Calculated properties

| Formula | Space group | System | measured | Theory | Result |
|---|---|---|---|---|---|
| cubic zirconium mononitride | - | - | volume 11.99 Å³/atom (diffraction) | PET-OMat-S (machine-learned potential) | volume per atom 12.1 A^3/atom |
| CuPt-type GaInP2 | - | under uniaxial strain of +1% in the [0001] direction | unstrained GaInP2 (CuPt-ordered, R3m): band gap 1.8 eV (298 K, approximate, spontaneously ordered sample) | HSE06@PBE | theoretical minimum vertical band gap 1.417 eV |
| monoclinic TaScCl8 | P2, monoclinic | - | - | LAK | theoretical energy gap 2.46 eV |
| BPO4 | C2 | - | - | PBE0@PBE | theoretical minimum vertical band gap 6.737 eV |